## VOs2 in Pnma
r²SCAN results
magnetic moment: 0.00 μB per atom

## Ca3Co2O4Br2 in Immm
r2SCAN+rVV10 results
remark: the magnetic order is undecided
magnetic moment: 0.00 μB per atom

## La3Nb2N6 (lanthanum niobium nitride) in I4/mmm
GGA-PBE results
magnetic moment: 0.00 μB per atom

## TlAuTe2 (thallium gold telluride) in P2/m
r²SCAN results
volume: 33.6 Å³ per atom

## BaFeSiO4 in Cc
r2SCAN+U results
magnetic moment: 0.00 μB per atom

## PbAu2Cl4 (lead gold chloride) in P4/mmm
HSE results
calculated least direct gap: 2.92 eV
density: 5.94 g/cm³
energy above competing phases: 37 meV/atom

## Cs4KBr5 (cesium potassium bromide) in P4/mmm
r2SCAN+rVV10 results
magnetic moment: 0.00 μB per atom

## MgZrN2 (magnesium zirconium nitride) in R-3m
diffusion Monte Carlo on cohesion (with LDA's fixed nodes) results
cohesive energy by diffusion Monte Carlo: 5.92 eV per atom

## Nb2B3 (niobium boride) in Cmcm
r²SCAN results
shear modulus: 220.3 GPa
Young's modulus: 527 GPa

## CaH2 (calcium hydride) in Cmce
GGA-PBE results
formation energy: -0.46 eV per atom
measured: CaH2 (Pnma): formation enthalpy -44.5 kcal/mol (298 K)

## CrWF6 (chromium tungsten fluoride) in R-3
r²SCAN results
calculated least direct gap: 0.92 eV

## sulvanite Cu3NbS4
r²SCAN results
shear modulus: 28 GPa
Young's modulus: 68 GPa

## Hf3TeSe2S3 in Cm
r2SCAN+rVV10 results
volume: 25.9 Å³ per atom

## Ce3B2N4 in Immm
GGA-PBE results
largest atomic moment: 0.34 μB
magnetisation: 0.00 T
size of the spin polarisation at Fermi level: 0.0 %
lead of parallel spins over the best other order: -2 meV per magnetic atom

## MgPdH6 (magnesium palladium hydride) in Fm-3m
r²SCAN results
formation energy: 0.08 eV per atom

## EuYBrF4 in Pmma
r2SCAN+U, with Eu²⁺ and U = 5 eV results
position of the lowest empty 4f level by r2SCAN+U: 12.4 eV
position of the highest filled 4f level by r2SCAN+U: 1.8 eV

## RbBaInTe3 in Cmcm
GGA-PBE results
density: 4.41 g/cm³
energy above competing phases: 25 meV/atom
cohesive energy: 3.09 eV/atom

## B1 BeO
r²SCAN results
calculated band gap: 9.49 eV
measured: BeO (wurtzite, P63mc): band gap 10.6 eV

## CaBe3F8 in C2
HSE results
calculated band gap: 9.52 eV

## UAu2Al2 in P4/nmm
r²SCAN results
volume: 19.9 Å³ per atom

## K2PtSb2 (potassium platinum antimonide) in Cmcm
GGA-PBE results
formation energy: -0.44 eV per atom

## Gd3Ni in Pnma
GGA-PBE results
formation energy: -0.23 eV per atom

## CsAgHgTe2 (cesium silver mercury telluride) in Pnma, nonmagnetic calculation
r2SCAN+rVV10 results
volume: 33.6 Å³ per atom

## Ta-Ir compound TaIr3 in P6_3/mmc
GGA-PBE results
density: 20.84 g/cm³
cohesive energy: 8.21 eV/atom
states at Fermi level: 0.37 per eV per atom
measured: TaIr3 (Pm-3m): density 20.6 g/cm³ (approximate)